Simulation summary

When Na2ZrSe3 (C2/m) is measured, the volume is 23.81 Å³/atom (diffraction). We ran MACE-MPA-0+D3(BJ) (machine-learned potential) on Na₂ZrSe₃ in C2/m and found that its volume is 23 Å³ per atom.
When CsRb₂Au₃SbAs in R3m is calculated with OFR2, the volume is 32 Å³ per atom.
We ran r2SCAN+rVV10 on CaGe₃ in I4/mmm and found that its volume is 20 Å³ per atom.
We ran DFT-r2SCAN on TiV₃Cr₈ in P4̄m2 and found that its volume is 12 Å³ per atom.
We ran DFT-HSE06 on Ta₄Pt₂CoNiCu₄Al₄ in I4̄2m and found that its volume is 14 Å³ per atom.
When Pu₂Pt₂In in P4/mbm is calculated with DFT-PBEsol (remark: not the ground state), the volume is 22 Å³ per atom.
When AgSbH₆ in Fm3̄m is calculated with DFT-r2SCAN, the volume is 13 Å³ per atom.
We ran DFT-PBEsol on Ti4TaMn in C2/m and found that its volume is 15 Å³ per atom.
We ran rev-vdW-DF2 on WInOBr₄ in P1̄ (remark: doubtful: it relaxed to a cell whose proportions differ from the given one's by over 8%) and found that its volume is 26 Å³ per atom.
We ran BEEF-vdW on Ba5Ca in P-62m and found that its volume is 59 Å³ per atom.
When FeRhPd in P4/nmm is calculated with DFT-PBEsol, the volume is 13 Å³ per atom.
When Au₂HgSiSSe₃ in Cm is calculated with PET-OMat-S (machine-learned potential) (remark: doubtful: it relaxed to a cell whose proportions differ from the given one's by over 8%), the volume is 27 Å³ per atom.